Nb7Ru (space group Im-3m), +3% uniaxial strain along [001] / MACE-MPA-0 (machine-learned potential) / average volume per atom 17.7 Å3/atom
NbW2Mo4 (space group C2/m), at 12 GPa / DFT (r2SCAN) / DOS within ~0.2 eV of EF 0.446 states/eV per atom
Al5RuU (space group P4/mmm) / MACE-MPA-0 (machine-learned potential) (remark: not the ground state; without LO-TO splitting) / ω_max(Γ) 354 cm⁻¹
Ba2RhPdSn4 (space group Amm2), +1.5% biaxial strain in the (100) plane / DFT (r2SCAN) / lattice parameter a 7.635 Å / lattice constant b 4.476 Å / c 12.96 Å / density ρ 7.187 g/cm3 / average nearest-neighbor distance ⟨dNN⟩ 2.937 Å / shortest Pd–neighbor distance in the first coordination shell 2.778 Å
C4TiV2W (space group C2/m) / hybrid DFT (HSE06) / average volume per atom 9.4 Å3/atom
Mo2Re2TaTi (space group Imm2), 10 GPa / DFT (PBEsol) / DOS within ~0.2 eV of EF 1.077 states/eV per atom
MoAg (space group Pmma) / DFT-LDA / formation energy from the elements 0.46 eV/atom
SbB2NAs2 (space group Imm2) / vdW-DF2 / computed band gap 0.00 eV
C6H4ClNO2 (space group P1), 2 GPa / DFT-LDA / average volume per atom 9.1 Å3/atom [expt.: C6H4ClNO2 (P1) at ambient pressure: volume 11.08 Å³/atom (90 K, diffraction)]
IrNiSi (space group P4/nmm), 6 GPa / BEEF-vdW / average volume per atom 12.3 Å3/atom
As2GeTi4Zr2 (space group Amm2) / LDA (VWN) / DOS within ~0.2 eV of EF 0.562 states/eV per atom
AgAu2Pd4 (space group C2/c) / DFT-LDA (remark: doubtful: it includes the strain energy of another functional's geometry) / formation energy from the elements -0.03 eV/atom
B4CrMnNb4 (space group P4/m) / r2SCAN+rVV10 / average volume per atom 11.3 Å3/atom
C12H16CdN2O8 (space group C2/m) / r2SCAN+D3(BJ) / shortest C–neighbor distance in the first coordination shell 1.081 Å / largest C–ligand distance in the first coordination shell 1.500 Å
Au4PdY (space group R3m) / DFT (PBEsol) (remark: without LO-TO splitting) / ω_max(Γ) 261 cm⁻¹
rock-salt GaN / hybrid DFT (HSE06) / computed minimum direct band gap 4.097 eV [expt.: GaN (hexagonal, P63mc): band gap 3.4 eV]
CNaO5Pu (space group P63/mmc), +2.4% (11-20) biaxial strain / DFT (PBEsol) / average volume per atom 13.1 Å3/atom
Ca2MgO6Rh (space group R-3), -3.6% (0001) biaxial strain / rSCAN (remark: not the ground state) / net magnetization 0.00 μB per atom
cubic Ba2BiO6Ta / DD-r2SCANH / computed band gap 4.20 eV [expt.: Ba2BiO6Ta (R-3): band gap 3.2 eV (film, 40 nm, optical absorption)]
MgP2 (space group Cmce) / DFT (r2SCAN) / Debye temperature ΘD from the average sound velocity 523.1 K
FeSbTe (space group P21/c), +1.5% strain applied along the [100] axis / hybrid DFT (HSE06) (remark: doubtful) / electron band mass 0.95 m0
CrAu3 (space group P63/mmc), spins parallel / WC / net magnetization 1.05 μB per atom
PbSe6Sn4Zn (space group P2/m) / LAK (remark: doubtful: it includes the strain energy of another functional's geometry) / formation energy from the elements -0.37 eV/atom
Cu3Au-type Ni3Pt, -1.5% strain applied along the [110] axis / DFT (r2SCAN) / average volume per atom 11.8 Å3/atom